Calculated properties

CdHgS₂(100) surface (P4̄m2, #115), slab thickness = 14.5 Å / HSE06 hybrid DFT / calculated direct gap Eg,dir: 1.620 eV
Tl₂TiCl₂Br₄(001) surface (C2/m, #12), slab thickness = 11.7 Å / HISS+SOC / calculated direct gap Eg,dir: 3.263 eV
InGa₂P₃(100) surface (C2/m, #12), slab thickness = 11.9 Å / HSE06 hybrid DFT / calculated direct gap Eg,dir: 1.277 eV
orthorhombic LaYO₃(100) surface, slab thickness = 9.1 Å / HSE06 hybrid DFT / calculated direct gap Eg,dir: 4.334 eV
GaS (Pnnm), (001) surface, 10.9 Å film / HSE06 hybrid DFT / calculated direct gap Eg,dir: 2.311 eV [observed: bulk GaS (P63/mmc): smallest direct gap 2.92 eV (modulated reflectance at room temperature)]
BeZnSn₂As₄ (I4̄2m, #121) / vdW-DF2 (remark: doubtful: the gap is so narrow that the bands may be crossed or inverted) / calculated direct gap Eg,dir: 0.137 eV
YBiO₃(101̄1) surface (R3̄, #148), slab thickness = 9.8 Å / HSE06 hybrid DFT / calculated direct gap Eg,dir: 3.881 eV [observed: YBiO3 (defective fluorite-type cubic, Fm-3m): smallest direct gap 3.6 eV (film, spectroscopic ellipsometry and optical transmission)]
MgBiS₂Br, film with its surfaces parallel to the (100) planes, thickness ≈ 13 Å, indices referred to the ordered cell, La substituted for the outermost Bi / HSE06 hybrid DFT / calculated direct gap Eg,dir: 2.252 eV
AgBS₂(001) surface (C2/c, #15), slab thickness = 11.6 Å / PBEsol+D3(BJ) / calculated direct gap Eg,dir: 1.928 eV
Cd₂SnSiP₄(100) surface (I4̄, #82), slab thickness = 14.4 Å / DFT-LDA / calculated direct gap Eg,dir: 0.917 eV
Y₃ScC₂Se₂(112̄0) surface (P3m1, #156), slab thickness = 9.1 Å / HSE06 hybrid DFT / calculated direct gap Eg,dir: 0.996 eV
NaCa3Bi2H (Immm), (100) surface, 4.6 Å film / HSE06 hybrid DFT / calculated direct gap Eg,dir: 1.407 eV
SrPtH4 (Immm), (001) surface, 3.5 Å film / r2SCAN meta-GGA / calculated direct gap Eg,dir: 2.062 eV
RbSr₂BiO₅(100) surface (Immm, #71), slab thickness = 8.5 Å / HSE06 hybrid DFT / calculated direct gap Eg,dir: 2.766 eV
Ba₂Zn₂SiSn(112̄0) surface (P6̄m2, #187), slab thickness = 6.7 Å / HISS (remark: doubtful) / calculated direct gap Eg,dir: 0.266 eV
RhSbO₄ (I4₁md, #109) / GGA-PBEsol (remark: doubtful: the gap is so narrow that the bands may be crossed or inverted) / calculated direct gap Eg,dir: 0.190 eV
RbLiPbCl₆(112̄0) surface (P312, #149), slab thickness = 9.9 Å / HSEsol / calculated direct gap Eg,dir: 1.528 eV
LiAuH2 (R-3m) / HSE06 hybrid DFT / calculated direct gap Eg,dir: 1.241 eV
K₂NaNbO₄(100) surface (I4̄, #82), slab thickness = 8.6 Å / HSE12s / calculated direct gap Eg,dir: 4.877 eV
ScGaAl₂O₆(101̄0) surface (P3̄m1, #164), slab thickness = 10.9 Å / HSE06 hybrid DFT / calculated direct gap Eg,dir: 4.042 eV
Sc₂S₃ (P3̄m1, #164), atomically thin sheet, 1-layer-thick film / GW (G0W0@r2SCAN) / calculated direct gap Eg,dir: 4.520 eV [observed: bulk Sc2S3 (Fddd): band gap 2.8 eV]
GeO (Pca2₁, #29), atomically thin sheet, 2-layer / HSEsol / calculated direct gap Eg,dir: 3.155 eV / directional harmonic mean hole mass ⟨1/mh*⟩⁻¹: 3.245 mₑ
In2SnTeO8 (Cmmm), (010) surface, 3.5 Å film / GGA-PBEsol / calculated direct gap Eg,dir: 0.954 eV
Cs₂RuO₂Cl₄(100) surface (I4/mmm, #139), slab thickness = 3.6 Å / HISS+SOC / calculated direct gap Eg,dir: 4.088 eV